Simulation summary

Cd$_2$SSe [P-4m2] by Stillinger-Weber (force field) -> elastic constant C44 40.61 GPa, Poisson's ratio (Hill average) 0.240, longitudinal speed of sound in a polycrystal 4.445 km/s, transverse speed of sound in a polycrystal 2.598 km/s, elastic Debye temperature 288.7 K
wurtzite aluminum arsenide by GFN1-xTB (tight binding) -> elastic constant C44 22.00 GPa, Poisson's ratio (Hill average) 0.320, Vickers hardness (empirical estimate) 4.140 GPa, longitudinal speed of sound in a polycrystal 5.154 km/s, transverse speed of sound in a polycrystal 2.651 km/s, elastic Debye temperature 316.9 K [observed: AlAs (F-43m): Poisson's ratio 0.27, longitudinal speed of sound 5.7 km/s (approximate, derived from GaAs/AlAs superlattice line frequencies with elastic model, along growth axis, Raman folded acoustic phonons); AlAs (sphalerite, F-43m): microindentation hardness 500 kgf/mm² (50 g load), Debye temperature 417 K]
Ir$_8$GeSi$_7$ [R3] by SevenNet-l3i5 (machine-learned potential) -> elastic constant C44 32.98 GPa, Poisson's ratio (Hill average) 0.430, longitudinal speed of sound in a polycrystal 4.581 km/s, transverse speed of sound in a polycrystal 1.600 km/s, elastic Debye temperature 226.5 K
WS$_3$ (tungsten trisulphide) [Pm-3m] by PBE -> elastic constant C44 21.10 GPa, Poisson's ratio (Hill average) 0.315, longitudinal speed of sound in a polycrystal 5.748 km/s, transverse speed of sound in a polycrystal 2.988 km/s, elastic Debye temperature 337.2 K
SiGe [P3m1] by Tersoff (force field) -> elastic constant C44 49.74 GPa
ZnInAlS$_4$ [I-4] by PET-MAD-S 1.6+D3(BJ) (machine-learned potential) -> elastic constant C44 34.57 GPa, Poisson's ratio (Hill average) 0.272, longitudinal speed of sound in a polycrystal 4.768 km/s, transverse speed of sound in a polycrystal 2.667 km/s, elastic Debye temperature 315.8 K
Al [Fm-3m] by RPBE -> elastic constant C44 34.12 GPa, Poisson's ratio (Hill average) 0.323, longitudinal speed of sound in a polycrystal 6.633 km/s, transverse speed of sound in a polycrystal 3.389 km/s, elastic Debye temperature 441.2 K [observed: C44 28.2 GPa (fcc, 298 K), Poisson's ratio 0.345 (fcc), longitudinal speed of sound 6260 m/s (from measured elastic properties), transverse speed of sound 3.146 km/s (fcc, resonant ultrasound spectroscopy), Debye temperature 398 K (representative value)]
Cu2HgHfS4 [I-42m] by SevenNet-l3i5 (machine-learned potential) -> elastic constant C44 20.88 GPa, Poisson's ratio (Hill average) 0.390, longitudinal speed of sound in a polycrystal 3.637 km/s, transverse speed of sound in a polycrystal 1.547 km/s, elastic Debye temperature 186.5 K
HfZrMoN$_3$ [P-3m1] by PET-OMat-S (machine-learned potential) -> elastic constant C44 176.5 GPa, Poisson's ratio (Hill average) 0.340, longitudinal speed of sound in a polycrystal 6.168 km/s, transverse speed of sound in a polycrystal 3.040 km/s, elastic Debye temperature 453.0 K
Li$_2$LuInO$_4$ [I-4m2] by SevenNet-l3i5 (machine-learned potential) -> elastic constant C44 64.64 GPa
AuInTeSe [R3m] by PET-OMAD-S (machine-learned potential) -> elastic constant C44 24.99 GPa, Poisson's ratio (Hill average) 0.354, longitudinal speed of sound in a polycrystal 3.277 km/s, transverse speed of sound in a polycrystal 1.559 km/s, elastic Debye temperature 181.7 K
Ni$_2$Cu$_3$Ag$_3$ [P-6m2] by PET-OMat-S (machine-learned potential) -> elastic constant C44 20.45 GPa
CaPdCdGa2 [P4/nmm] by MACE-MPA-0 (machine-learned potential) -> elastic constant C44 24.18 GPa
Hf$_3$Ti$_3$Al$_6$C$_{10}$ [P-3m1] by PET-OMat-S (machine-learned potential) -> elastic constant C44 154.3 GPa, Poisson's ratio (Hill average) 0.204, longitudinal speed of sound in a polycrystal 7.820 km/s, transverse speed of sound in a polycrystal 4.771 km/s, elastic Debye temperature 697.1 K
SnPbSi$_6$ [R3m] by GFN1-xTB (tight binding) -> elastic constant C44 17.98 GPa
Li$_6$CSe [P-6m2] by PET-OMat-S (machine-learned potential) -> elastic constant C44 13.81 GPa, Poisson's ratio (Hill average) 0.285, longitudinal speed of sound in a polycrystal 5.385 km/s, transverse speed of sound in a polycrystal 2.952 km/s, elastic Debye temperature 412.8 K